DFT results

With PBEsol, we obtain for trigonal TaSiC2 in #156 an a of 3.193 Å, a c-axis lattice parameter of 16.48 Å, a theoretical density of 7.978 g cm⁻³, a mean nearest-neighbour (NN) spacing of 1.959 Å, a min. C–1NN distance of 1.899 Å and a maximum distance from C to its first-shell neighbors of 2.142 Å.

Calculations on tetragonal NbTaTiC3 in #107 (+0.8% biaxial strain in the (001) plane) with r2SCAN yield an a of 3.162 Å, a c-axis lattice parameter of 13.24 Å, a theoretical density of 8.976 g cm⁻³, a mean nearest-neighbour (NN) spacing of 2.169 Å, a min. Ti–1NN distance of 2.178 Å and a maximum distance from Ti to its first-shell neighbors of 2.236 Å.

Calculations on Ga3AlN4 in Pm (at 16 GPa) with PBEsol yield an a of 5.024 Å, a b lattice parameter of 3.093 Å, a c-axis lattice parameter of 5.352 Å, a theoretical density of 5.834 g cm⁻³, a mean nearest-neighbour (NN) spacing of 1.875 Å and a min. Al–1NN distance of 1.851 Å.

With rev-vdW-DF2, we obtain for trigonal Mo3WSSe7 in #156 an a of 3.285 Å, a c-axis lattice parameter of 25.91 Å, a theoretical density of 7.246 g cm⁻³ and a mean nearest-neighbour (NN) spacing of 2.520 Å.

With PBEsol, we obtain for orthorhombic TiHfO2S2 in #65 (at 8 GPa) an a of 6.574 Å, a b lattice parameter of 8.519 Å, a c-axis lattice parameter of 3.096 Å, a theoretical density of 6.176 g cm⁻³, a mean nearest-neighbour (NN) spacing of 2.119 Å and a min. O–1NN distance of 1.966 Å.

Calculations on rhombohedral SnIn3Pt2 in #160 with PBE yield an a of 4.594 Å, a c-axis lattice parameter of 22.48 Å, a theoretical density of 10.34 g cm⁻³ and a mean nearest-neighbour (NN) spacing of 2.802 Å.

With PBE, we obtain for orthorhombic Hf2Ba2O5S in #47 (at 12 GPa) an a of 4.084 Å, a b lattice parameter of 4.610 Å, a c-axis lattice parameter of 8.205 Å, a theoretical density of 7.994 g cm⁻³, a mean nearest-neighbour (NN) spacing of 2.237 Å and a min. O–1NN distance of 2.023 Å.

Calculations on trigonal WSSe in #156 with PBE+D3(BJ) yield an a of 3.213 Å, a c-axis lattice parameter of 24.90 Å, a theoretical density of 8.798 g cm⁻³, a mean nearest-neighbour (NN) spacing of 2.461 Å, a min. S–1NN distance of 2.412 Å and a maximum distance from S to its first-shell neighbors of 2.421 Å.

With PBEsol, we obtain for an isolated sheet of SnNbS4 an a of 3.490 Å, a b lattice parameter of 6.416 Å, a mean nearest-neighbour (NN) spacing of 2.485 Å and a separation of the outermost nuclei along the surface normal of 2.892 Å.

With PBE+D3(BJ), we obtain for beta-In2Se3 in #166 an a of 3.970 Å, a c-axis lattice parameter of 27.22 Å, a theoretical density of 6.255 g cm⁻³, a mean nearest-neighbour (NN) spacing of 2.716 Å, a min. Se–1NN distance of 2.659 Å and a maximum distance from Se to its first-shell neighbors of 2.942 Å. When In2Se3 (R-3m) is measured, a = 4.025, c = 28.762 Å (α (rhombohedral, R)). When In2Se3 (hexagonal) is measured, the density is 5.8 g/cm³ (298 K).

With PBE, we obtain for Th2S3-type Ti2O3 (+2% biaxial strain in the (001) plane) an a of 8.036 Å, a b lattice parameter of 2.910 Å, a c-axis lattice parameter of 8.073 Å, a theoretical density of 5.057 g cm⁻³, a mean nearest-neighbour (NN) spacing of 2.048 Å and a min. O–1NN distance of 2.009 Å. Experiment gives Ti2O3 (Pnma) a = 7.825, b = 2.851, c = 8.097 Å (powder, X-ray diffraction, on the paper's own axes). Experiment gives unstrained Ti2O3 (corundum, R-3c) a density of 4.49 g/cm³.

Calculations on hexagonal NbTaCN in #186 (+1.6% biaxial strain in the (0001) plane) with PBEsol yield an a of 3.150 Å, a c-axis lattice parameter of 10.43 Å, a theoretical density of 11.11 g cm⁻³, a mean nearest-neighbour (NN) spacing of 2.196 Å, a min. N–1NN distance of 2.286 Å and a maximum distance from N to its first-shell neighbors of 2.342 Å.

Calculations on GeSi2C2 in R3m (+1.6% biaxial strain in the (0001) plane) with PBEsol yield an a of 3.258 Å, a c-axis lattice parameter of 41.37 Å, a theoretical density of 4.005 g cm⁻³, a mean nearest-neighbour (NN) spacing of 1.968 Å, a min. Si–1NN distance of 1.878 Å and a maximum distance from Si to its first-shell neighbors of 2.357 Å.

Calculations on trigonal SnCoCuAu in #156 with PBEsol yield an a of 3.954 Å, a c-axis lattice parameter of 4.902 Å, a theoretical density of 10.96 g cm⁻³ and a mean nearest-neighbour (NN) spacing of 2.486 Å.

With PBE+D3(BJ), we obtain for orthorhombic AlB5P6 in #38 an a of 6.831 Å, a b lattice parameter of 3.280 Å, a c-axis lattice parameter of 17.50 Å, a theoretical density of 2.261 g cm⁻³ and a mean nearest-neighbour (NN) spacing of 1.882 Å.

Calculations on cubic MnLaO3 in #221 (at 6 GPa) with PBE yield an a of 3.861 Å, a theoretical density of 6.975 g cm⁻³, a mean nearest-neighbour (NN) spacing of 2.091 Å, a min. O–1NN distance of 1.931 Å, a maximum distance from O to its first-shell neighbors of 1.931 Å and a volumetric strain of -3.130 %. Measurements on MnLaO3 (distorted perovskite, pseudocubic) at ambient pressure find a density of 6.89 g/cm³ (calculated from crystal structure).